{"formula": "VZrS2Te2", "sg": "P-6m2", "xc": "optB88-vdW", "cell volume per atom [Å3/atom]": 23}
{"formula": "LaYAl2O6", "sg": "I-42m", "case": "+1.6% biaxial strain in the (001) plane", "xc": "MACE-MPA-0 (machine-learned potential)", "cell volume per atom [Å3/atom]": 11}
{"formula": "In7P5As2", "sg": "C2", "case": "ordered C2 structure with 48% unlike-atom pairs", "xc": "GFN1-xTB (tight binding)", "cell volume per atom [Å3/atom]": 27}
{"formula": "BaCaSb4", "sg": "Pm", "case": "+0.8% biaxial strain in the (001) plane", "xc": "PBEsol", "cell volume per atom [Å3/atom]": 31}
{"formula": "Rb2KMn3F9", "sg": "P63/mmc", "xc": "PBE+U", "cell volume per atom [Å3/atom]": 16}
{"formula": "lisitsynite (KBSi2O6)", "xc": "PBEsol", "cell volume per atom [Å3/atom]": 12, "lab value": "volume 12.23 Å³/atom (diffraction)"}
{"formula": "zinc-blende GaN", "sg": "F-43m", "case": "+1.5% biaxial strain in the (001) plane", "xc": "GFN1-xTB (tight binding)", "cell volume per atom [Å3/atom]": 13, "lab value": "unstrained GaN (P63mc): volume 11.52 Å³/atom (diffraction)"}
{"formula": "L12 Pt3In", "xc": "PBE", "cell volume per atom [Å3/atom]": 17, "lab value": "volume 15.86 Å³/atom (diffraction)"}
{"formula": "LiCo2GaO4", "sg": "C2/m", "xc": "PET-OMAD-S (machine-learned potential)", "cell volume per atom [Å3/atom]": 10}
{"formula": "Pd2AuIn", "sg": "Fm-3m", "case": "at 10 GPa", "xc": "LDA", "cell volume per atom [Å3/atom]": 15}
{"formula": "ZrAl5C6", "sg": "C2/m", "xc": "r2SCAN", "cell volume per atom [Å3/atom]": 10}
{"formula": "YScIn2N4", "sg": "Imma", "case": "ordered Imma structure with 62% unlike-atom pairs", "xc": "PBEsol", "cell volume per atom [Å3/atom]": 13}